With r2SCAN+D4, we obtain for RaO (P63/mmc, #194) a theoretical band gap of 2.64 eV. Calculations on VIr2Rh (P4/mmm) with r2SCAN+SOC yield a theoretical band gap of 0.00 eV. Calculations on wurtzite BeO ([0001], [1-100] shear strain component = +3.6%) with r2SCAN-L yield a theoretical band gap of 7.98 eV. In the lab, unstrained BeO (wurtzite, P63mc) shows a band gap of 10.6 eV. With DFT-LDA, we obtain for Y2Ir2Li (Immm, #71) a theoretical band gap of 0.00 eV. With r2SCANh, we obtain for K2Li2ZrSe4 (C2/m, #12) a theoretical band gap of 1.77 eV. Calculations on Cu2GaBO4 (I-4, #82) with GGA-PBEsol yield a theoretical band gap of 0.00 eV. Calculations on ZrTiGe (P-62m) with GGA-PBEsol yield a theoretical band gap of 0.00 eV. With HISS, we obtain for hexagonal GaN a theoretical band gap of 4.23 eV. Measurements on GaN (P63mc) find a band gap of 3.4 eV (bulk). With BEEF-vdW, we obtain for Al3C (R-3m) a theoretical band gap of 0.00 eV. With HISS, we obtain for cubic double perovskite Pb2InNbO6 a theoretical band gap of 4.31 eV. Calculations on ordered KTe0.5S1.5 (Cc, #9) with r²SCAN yield a theoretical band gap of 2.80 eV. Calculations on Na2LiInBr2Cl4 (P1, #1) (uniaxial strain ∥ [100]: +0.8%) with GGA-PBEsol yield a theoretical band gap of 3.36 eV. Calculations on InGa3As3N (Pm, #6) (uniaxial ε_[001] = +3.6%, ε⊥ = 0) with WC yield a theoretical band gap of 0.00 eV. Calculations on Pb4CdSTe4 (R-3m, #166) ((0001) plane strained biaxially by +1.6%) with r²SCAN yield a theoretical band gap of 0.86 eV. With HSE, we obtain for Au3GaBi2 (I4/mmm, #139) a theoretical band gap of 0.00 eV. With DD-r2SCANH, we obtain for TiSiC2 (P63mc) (-1.5% biaxial strain in the (10-10) plane) a theoretical band gap of 1.55 eV.